DFT results

According to DFT (r2SCAN), ST12 germanium has a calculated lowest direct bandgap of 0.754 eV.
At the HSE06@PBE level, the ordered Hf0.5Zr0.5O2(0 1 0) surface [P21/m] (7.2 Å thick film) shows a calculated lowest direct bandgap of 5.595 eV.
At the hybrid DFT (HSE06) level, the (100) surface of anti-Ruddlesden–Popper Ca4As2O [I4/mmm] (4.5 Å film) shows a calculated lowest direct bandgap of 1.462 eV.
According to revPBE+D3, the (11-20) surface of indium gallium antimonide InGa2Sb3 [P3m1] (6.6 Å thick film) (remark: doubtful: the gap is so narrow that the bands may be crossed or inverted) has a calculated lowest direct bandgap of 0.529 eV.
According to HSE06@PBE, the zinc-blende gallium arsenide(1 1 0) surface (12.2 Å thick film) has a calculated lowest direct bandgap of 1.408 eV. In the lab, bulk GaAs (zincblende, F-43m) shows a band gap of 1.42 eV (298 K).
According to r2SCAN+rVV10, a 2D sheet of SnGeBi4S8 [C2/m] (1L nanosheet) has a calculated lowest direct bandgap of 1.161 eV.
According to RPBE, In2AlP2As [P3m1] has a calculated lowest direct bandgap of 0.590 eV.
At the hybrid DFT (HSE06) level, the Al3As2Sb(1 0 0) surface [Imm2] (8.3 Å thick film) shows a calculated lowest direct bandgap of 1.951 eV.
At the HSE06@PBE level, the (110) surface of 3C-SiC [F-43m] (9.3 Å film, hydrogen-capped) shows a calculated lowest direct bandgap of 2.971 eV. In the lab, bulk SiC (3C, F-43m) shows a smallest direct gap of 6.0 eV (298 K).
According to DFT-PBEsol, the (001) surface of rock-salt SrS [Fm-3m] (17.7 Å film) has a calculated lowest direct bandgap of 2.234 eV. When bulk SrS (NaCl structure, Fm-3m) is measured, the smallest direct gap is 4.83 eV (2 K, at X).
According to PBE0@PBE, the (0001) surface of low quartz (silica) (9.2 Å thick film) has a calculated lowest direct bandgap of 6.309 eV. In experiments on bulk SiO2 (P42/mnm), the optical gap is 8.75 eV (single crystal, 290 K, optical absorption threshold).
According to HSEsol, the ordered Mg0.5Cd0.5S(11-20) surface [R3m] (4.1 Å thick film) has a calculated lowest direct bandgap of 3.809 eV.
At the DFT-PBE level, zinc silicate [I-42d] shows a calculated lowest direct bandgap of 2.876 eV. Experimentally, Zn2SiO4 (willemite, R-3) has a band gap of 5.4 eV.
According to PBEsol+D3(BJ), H2CdO2 [P-3m1] has a calculated lowest direct bandgap of 2.061 eV.
According to DFT (LDA), the zinc-blende aluminum arsenide(1 1 0) surface [F-43m] (6.0 Å thick film) has a calculated lowest direct bandgap of 0.532 eV. Experimentally, bulk AlAs (F-43m) has a smallest direct gap of 3.1 eV.
According to PBEsol+D3(BJ), the cadmium tin phosphide(11-20) surface [R3m] (4.2 Å thick film) has a calculated lowest direct bandgap of 1.398 eV. In experiments on bulk CdSnP2 (I-42d), the band gap is 1.17 eV.